GFN1-xTB (tight binding) predicts that α-silicon nitride (+2% (0001) biaxial strain) has a mean atomic volume of 12 A^3/atom. In the lab, unstrained Si3N4 (P31c) shows a volume of 10.49 Å³/atom (diffraction).
DFT-PBEsol predicts that orthorhombic Nb2TaGeO8 [Pmm2, #25] (P = 4 GPa) has a mean atomic volume of 10 A^3/atom.
r2SCAN+rVV10 predicts that trigonal ScBP2 [P-3m1, #164] has a mean atomic volume of 15 A^3/atom.
PBE+D3(BJ) predicts that monoclinic NbSnS4 [P2/m, #10] (-1.5% [010] uniaxial strain) has a mean atomic volume of 21 A^3/atom.
DFT-PBE predicts that T2-V5B2Si (+1% [110] uniaxial strain) has a mean atomic volume of 11 A^3/atom. Experimentally, unstrained V5B2Si (I4/mcm) has a volume of 11.38 Å³/atom (diffraction).
DFT-PBE gives tetragonal Hf3CrC2N2 [P4mm, #99] a mean atomic volume of 12 A^3/atom.
DFT (LDA) predicts that alpha-cristobalite GeO2 [P41212] (-0.8% biaxial strain in the (001) plane) has a mean atomic volume of 13 A^3/atom. Experiment gives unstrained GeO2 (P42/mnm) a volume of 9.26 Å³/atom (diffraction).
PET-OMAD-S (machine-learned potential) gives orthorhombic GeSi2O6 [C222, #21] (-1.6% (010) biaxial strain) a mean atomic volume of 14 A^3/atom.
PBE+D3(BJ) predicts that orthorhombic antimony sulfoiodide [Pnma, #62] has a mean atomic volume of 29 A^3/atom. Experimentally, it has a volume of 29.73 Å³/atom (diffraction).
DFT-PBE gives BaTaO3 [Pm-3m] a mean atomic volume of 14 A^3/atom.
MACE-MPA-0+D3(BJ) (machine-learned potential) predicts that monoclinic arsenic triselenide [C2/m, #12] has a mean atomic volume of 24 A^3/atom. As measured, As2Se3 (C2/m) has a volume of 23.13 Å³/atom (diffraction).
DFT-PBE gives Sn2SSe [R-3m] a mean atomic volume of 26 A^3/atom.
MACE-MPA-0 (machine-learned potential) predicts that GeSiO4 [C2] (+1.6% biaxial strain in the (001) plane) has a mean atomic volume of 17 A^3/atom.
DFT-PBE gives CdZn5S4Se2 [P3m1] (+1.6% uniaxial strain along [1-100]) a mean atomic volume of 22 A^3/atom.
optB86b-vdW predicts that monoclinic silicon [C2/m, #12] has a mean atomic volume of 21 A^3/atom. Experimentally, Si (Fd-3m) has a volume of 20.02 Å³/atom (300 K, diffraction).
MACE-MPA-0 (machine-learned potential) predicts that monoclinic GaB5P6 [Cm, #8] (+1.5% (001) biaxial strain) has a mean atomic volume of 13 A^3/atom.